DFT results

HfTiAs2Br2 (space group Pm) by PBE+D3(BJ) (remark: without LO-TO splitting) -> top optical phonon 292 cm⁻¹
ordered Hf0.5Zr0.5Si (space group Pmc2_1) by PET-MAD-S 1.6 (machine-learned potential) (remark: without LO-TO splitting) -> top optical phonon 402 cm⁻¹
ordered Cd0.5Hg0.5S0.5Se0.5 (space group P3m1) by PET-MAD-S 1.6 (machine-learned potential) (remark: without LO-TO splitting) -> top optical phonon 243 cm⁻¹
CuCrTe2 (space group P-4m2) by rev-vdW-DF2 (remark: without LO-TO splitting) -> top optical phonon 250 cm⁻¹
Ta2NbCN2 (space group Amm2) by PET-OMAD-S (machine-learned potential) (remark: without LO-TO splitting) -> top optical phonon 762 cm⁻¹
perovskite magnesium metagermanate by rigid-ion Morse (force field) (remark: without LO-TO splitting) -> top optical phonon 914 cm⁻¹ [observed: MgGeO3 (R-3): highest zone-centre phonon 719 cm⁻¹ (powder, 293 K, Raman spectroscopy)]
Zn3SeTe2 (space group Imm2) by Stillinger-Weber (force field) (remark: without LO-TO splitting) -> top optical phonon 311 cm⁻¹
TiMoN2 (space group P-3m1) by GGA-PBEsol (remark: without LO-TO splitting) -> top optical phonon 622 cm⁻¹